Computed values

According to M05-2X, ScGaN2 [R-3m] (at 2.5 GPa) has a theoretical Eg^dir of 7.369 eV.

According to HSE, Cd2HgSeTe2 [P3m1] has a theoretical Eg^dir of 0.682 eV.

At the GGA-PBEsol level, Ba3AsBr3 [Pm-3m] (on the lattice of Sr3AsBr3) shows a theoretical Eg^dir of 0.295 eV.

At the HSE06+D3(BJ) level, GeSbSe3 [R-3] (fixed SiSbSe3 cell) shows a theoretical Eg^dir of 0.433 eV.

At the GGA-PBEsol level, Al2NP [Cm] ([100] axis strained uniaxially by -1%) (remark: doubtful: the gap is so narrow that the bands may be crossed or inverted) shows a theoretical Eg^dir of 0.141 eV.

At the GGA-PBEsol level, delafossite copper aluminum oxide [R-3m] ([11-20] axis strained uniaxially by +0.8%) shows a theoretical Eg^dir of 2.539 eV.

According to r2SCANh+SOC, Zn2Y2Cu2As3P [Cm] (biaxially strained by +2% in the (001) plane) has a theoretical Eg^dir of 0.711 eV, a ΔE vs. the undeformed cell of 6.507 meV atom⁻¹ and an average in-plane stress (tensile positive) of 2.737 GPa.

According to HISS, Mg2CdZnO4 [Cm] (+1% (001) biaxial strain, out-of-plane dimension fixed) has a theoretical Eg^dir of 3.771 eV.

At the HSE level, ScSeH [P-6m2] (fixed ScSH cell) shows a theoretical Eg^dir of 1.310 eV.

According to GW (G0W0@HSE06), RbLiCd3O4 [Cm] (uniaxial strain ∥ [010]: +1%, transverse dimensions constant) has a theoretical Eg^dir of 2.303 eV.

In the lab, LuVO4 (I41/amd) shows a band gap of 3.79 eV (normal-incidence reflectance maximum). At the HSE level, zircon-type lutetium orthovanadate shows a theoretical Eg^dir of 4.478 eV.

Measurements on unstrained SnS2 (CdI2 type, P-3m1) find a smallest direct gap of 2.88 eV (single crystal, forbidden direct transitions, optical absorption). According to PBEsol+D3(BJ), berndtite (tin disulfide) [P-3m1] ([11-20] axis strained uniaxially by +0.8%) has a theoretical Eg^dir of 1.739 eV.

According to SCAN, BaAg2S2 [I41/amd] has a theoretical Eg^dir of 2.467 eV.

According to HSE, Sr5MgO6 [C2/m] has a theoretical Eg^dir of 5.021 eV.

According to GW (G0W0@r2SCAN), Li2HgSnSeTe3 [Cm] (+1.6% uniaxial strain along [010]) has a theoretical Eg^dir of 1.425 eV.

At the TASK level, BeHg2ZnTe4 [R3m] shows a theoretical Eg^dir of 0.728 eV.

At the HSE level, AgAu2TeSe3I [Cm] (+1.5% uniaxial strain along [001]) shows a theoretical Eg^dir of 1.503 eV.

According to DD-RSH-CAM, Zn2SSe [P3m1] has a theoretical Eg^dir of 3.136 eV.

As measured, unstrained GeO2 (rutile, P42/mnm) has a band gap of 4.68 eV. According to DD-RSH-CAM, beta-cristobalite-type germanium dioxide [I-42d] ([001] axis strained uniaxially by +2.4%) has a theoretical Eg^dir of 8.797 eV.

At the MN15 level, MgZn2SeTe2 [Imm2] shows a theoretical Eg^dir of 3.521 eV.

At the B3LYP level, SrCrO4 (strontium chromate) [I41/amd] shows a theoretical Eg^dir of 4.010 eV.

At the HSE level, MgCdHgS3 [P-4m2] shows a theoretical Eg^dir of 1.988 eV.

At the HSE level, CaBiAsO6 [P312] (-0.5% biaxial strain in the (11-20) plane) shows a theoretical Eg^dir of 3.441 eV.

As measured, unstrained GeI2 (P-3m1) has a band gap of 2.59 eV (optical measurement). According to HISS, CdI2-type germanium diiodide (biaxially strained by -0.75% in the (0001) plane) has a theoretical Eg^dir of 2.891 eV.

According to TASK, MgZnS2 [I-42d] (under 3 GPa pressure) has a theoretical Eg^dir of 4.922 eV.

According to HISS, Na2SnGeCl6 [R3] has a theoretical Eg^dir of 5.200 eV, a hole effective mass (harmonic mean over directions) of 1.933 m_e, a shear modulus (VRH average) of 3.68 GPa, a VRH-averaged elastic modulus E of 9.24 GPa, an elastic constant C11 of 13.20 GPa and an elastic constant C12 of 6.41 GPa.

At the HSE06+D3(BJ) level, VNIBr3 [P-1] (fixed VNICl3 cell) shows a theoretical Eg^dir of 2.101 eV.

According to GW (G0W0@PBEsol), InB3N4 [P-43m] has a theoretical Eg^dir of 4.578 eV.

According to evGW0@r2SCAN, Mg2Zn3S4Te [R3m] (biaxially strained by +1.5% in the (0001) plane) has a theoretical Eg^dir of 1.943 eV.

At the HSE level, Sr2GeO4 (strontium orthogermanate) [Ama2] shows a theoretical Eg^dir of 4.971 eV.

At the mBJ level, MgZn4S4Te [R3m] shows a theoretical Eg^dir of 1.649 eV.

According to HSE, CuHg2InTe4 [Cm] has a theoretical Eg^dir of 0.455 eV.